crystal & space group & case & theory & result & observed \\
\hline
KBa$_4$Sb$_3$O & I4/mcm & - & PBE & a-axis length 8.955 Å; unit-cell edge length c 16.84 Å; theoretical density 4.770 g/cm3; nearest-neighbor distance averaged over all atoms 2.894 Å & a = 8.824, c = 16.594 Å \\
NaCl-type NaBr & - & -0.75% biaxial strain in the (111) plane & PBE & a-axis length 6.005 Å; theoretical density 3.157 g/cm3; nearest-neighbor distance averaged over all atoms 3.002 Å; minimum first-shell coordination distance d$_{min}$ of Na 3.002 Å; longest Na–X distance (X = first-shell neighbor) 3.002 Å; strain component in the direction normal to (111) 0.619 % & unstrained NaBr (cubic, Fm-3m): a = 5.96 Å (single crystal), density 3.2 g/cm³ (298 K) \\
TiNbO$_4$ & P-4m2 & at 3 GPa & PBEsol & a-axis length 3.437 Å; unit-cell edge length c 5.023 Å; theoretical density 5.731 g/cm3; nearest-neighbor distance averaged over all atoms 1.960 Å; minimum first-shell coordination distance d$_{min}$ of O 1.960 Å; longest O–X distance (X = first-shell neighbor) 1.960 Å & - \\
AlN & - & -0.5% biaxial strain in the (0001) plane & PBE & a-axis length 3.113 Å; unit-cell edge length c 5.030 Å; theoretical density 3.225 g/cm3; nearest-neighbor distance averaged over all atoms 1.896 Å; minimum first-shell coordination distance d$_{min}$ of N 1.896 Å; longest N–X distance (X = first-shell neighbor) 1.912 Å & unstrained AlN (2H, P63mc): density 3.26 g/cm³; unstrained AlN (wurtzite, P63mc): a = 3.112, c = 4.981 Å \\
Ca$_2$Cu$_6$P$_5$ & I4/mmm & +1% biaxial strain in the (001) plane & PBE & a-axis length 4.053 Å; unit-cell edge length c 24.43 Å; theoretical density 5.100 g/cm3; nearest-neighbor distance averaged over all atoms 2.454 Å; minimum first-shell coordination distance d$_{min}$ of Ca 3.059 Å; longest Ca–X distance (X = first-shell neighbor) 3.195 Å & unstrained Ca2Cu6P5 (I4/mmm): a = 4.015, c = 24.657 Å \\
ordered In$_{0.5}$Ga$_{0.5}$S$_{0.25}$Se$_{0.75}$ & P3m1 & - & PBE+D3(BJ) & a-axis length 3.851 Å; unit-cell edge length c 16.18 Å; theoretical density 5.100 g/cm3; nearest-neighbor distance averaged over all atoms 2.541 Å; minimum first-shell coordination distance d$_{min}$ of Se 2.502 Å; longest Se–X distance (X = first-shell neighbor) 2.619 Å & - \\
Mo3ReS8 & Imm2 & at p = 2 GPa & PBE+D3(BJ) & a-axis length 3.115 Å; b-axis lattice constant 23.58 Å; unit-cell edge length c 5.414 Å; theoretical density 6.101 g/cm3; nearest-neighbor distance averaged over all atoms 2.387 Å; minimum first-shell coordination distance d$_{min}$ of Re 2.368 Å & - \\
ordered Ge$_{0.5}$Si$_{2.5}$N$_4$ & Pm & +1.2% biaxial strain in the (010) plane & PBEsol & a-axis length 7.788 Å; b-axis lattice constant 2.933 Å; unit-cell edge length c 7.824 Å; theoretical density 3.479 g/cm3; nearest-neighbor distance averaged over all atoms 1.758 Å; minimum first-shell coordination distance d$_{min}$ of N 1.737 Å & - \\